Simulation summary

ordered Mg0.5Hg0.5S, (010) thin film, about 9 Å thick (on the ordered crystal's own axes)
functional: HISS+SOC
ionization potential: 6.62 eV

CrB-type niobium monoboride
functional: r²SCAN
lattice parameter along the a axis: 3.299 Å
unit-cell edge length b: 8.743 Å
unit cell dimension c: 3.166 Å
ρ_calc: 7.543 g/cm^3
mean nearest-neighbour distance: 2.147 Å
shortest interatomic distance: 1.884 Å
measured: a = 3.298, b = 8.724, c = 3.166 Å (diffraction, on the paper's own axes), density 7.5 g/cm³ (theoretical (X-ray) density)

K2CdSiTe4 (I-42m, no. 121)
functional: PET-OMAD-S (machine-learned potential)
arithmetic mean of the Voigt and Reuss shear moduli: 9.79 GPa
Young's modulus (Voigt–Reuss–Hill average): 25.01 GPa
stiffness matrix element C11: 31.21 GPa
stiffness matrix element C12: 12.20 GPa
stiffness matrix element C13: 8.87 GPa
stiffness matrix element C33: 48.38 GPa

CaCu4Si3 (P4/mmm), neutral Ca vacancy, 32-atom cell, from the pure elements
functional: PET-OMat-S (machine-learned potential)
defect formation enthalpy ΔHf: 3.38 eV